DFT results

| formula | space group | case | theory | result | measured |
|---|---|---|---|---|---|
| GaNbO4 | F-43m | - | GGA-PBEsol | isotropic shear modulus μ (Hill approximation) 16.75 GPa; Hill-averaged Young's modulus 47.38 GPa; elastic stiffness coefficient c11 105.7 GPa; elastic stiffness coefficient c12 84.88 GPa; elastic stiffness coefficient c44 23.06 GPa | - |
| B3KS5 | P1, no. 1 | uniaxially strained by +1.2% along [010] | DFT-LDA | calculated band gap 2.47 eV | - |
| Zr2BTe | P63/mmc | - | PET-MAD-S 1.6 (machine-learned potential) | elastic stiffness coefficient c44 101.3 GPa; VRH Poisson's ratio 0.202; longitudinal acoustic velocity (polycrystalline average) 5.733 km/s; polycrystalline shear wave velocity 3.504 km/s; Debye temperature derived from elastic moduli 429.5 K | - |
| Al4NiPt | Cmmm, no. 65 | - | r²SCAN | volume per atom 14.1 Å³/atom | - |
| Ag3AuTe2 | R32, no. 155 | - | HSE | calculated Eg (direct) 1.769 eV | Ag3AuTe2 (cubic petzite, I4132): band gap = 0.58 eV (powder, 300 K, UV-Vis-NIR diffuse reflectance) |
| RuTaTi2 | P4/mmm, no. 123 | in the ZrTi2Ru lattice | WC | N(E) within ~0.2 eV of EF 0.950 states/eV per atom; ⟨vF⟩ 3.397 10⁵ m/s | - |
| HfPt2S4Se2 | P-3m1, no. 164 | - | rVV10 | conduction-band effective mass 0.63 m₀ | - |
| VHfMoC3 | P-3m1 | - | GGA-PBEsol | elastic stiffness coefficient c33 557.8 GPa; elastic stiffness coefficient c44 238.6 GPa; VRH Poisson's ratio 0.221; longitudinal acoustic velocity (polycrystalline average) 7.777 km/s; polycrystalline shear wave velocity 4.655 km/s; Debye temperature derived from elastic moduli 704.8 K | - |